At the optB88-vdW level, Hg3AsS4Br [P63mc] shows a mean atomic volume of 26 Å3/atom.

At the PBE0 level, chalcopyrite LiInTe2 [I-42d] shows a mean atomic volume of 33 Å3/atom.

At the rVV10 level, orthorhombic Ni2Si shows a mean atomic volume of 11 Å3/atom. As measured, it has a volume of 10.92 Å³/atom (diffraction).

At the revPBE level, K4Nb6O17 [Pna21, No. 33] shows a mean atomic volume of 17 Å3/atom. Experimentally, it has a volume of 15.55 Å³/atom (diffraction).

At the rev-vdW-DF2 level, Y5Sn3 [P63/mcm, No. 193] shows a mean atomic volume of 28 Å3/atom. When it is measured, the volume is 28.03 Å³/atom (diffraction).

At the r²SCAN level, VOCl [Pmmn, No. 59] shows a mean atomic volume of 17 Å3/atom. Experiment gives it a volume of 16.44 Å³/atom (diffraction).

According to PBE+D3, CeVO4 [I41/amd] has a mean atomic volume of 14 Å3/atom. Experiment gives it a volume of 14.73 Å³/atom (diffraction).

At the PBE+D3 level, antifluorite Be2B shows a mean atomic volume of 8 Å3/atom. Experiment gives it a volume of 8.49 Å³/atom (diffraction).

At the r2SCAN+rVV10 level, hexagonal LaBr3 [P63/m] shows a mean atomic volume of 31 Å3/atom. As measured, it has a volume of 30.98 Å³/atom (diffraction).

According to HSE06, thenardite (Na2SO4) [Fddd, No. 70] has a mean atomic volume of 13 Å3/atom. Experiment gives it a volume of 12.67 Å³/atom (diffraction).

According to RPBE, rhombohedral BiFeO3 has a mean atomic volume of 13 Å3/atom. When it is measured, the volume is 12.46 Å³/atom (298 K, diffraction).

According to r²SCAN, rock-salt LaSe [Fm-3m, No. 225] has a mean atomic volume of 28 Å3/atom. Experimentally, it has a volume of 27.82 Å³/atom (diffraction).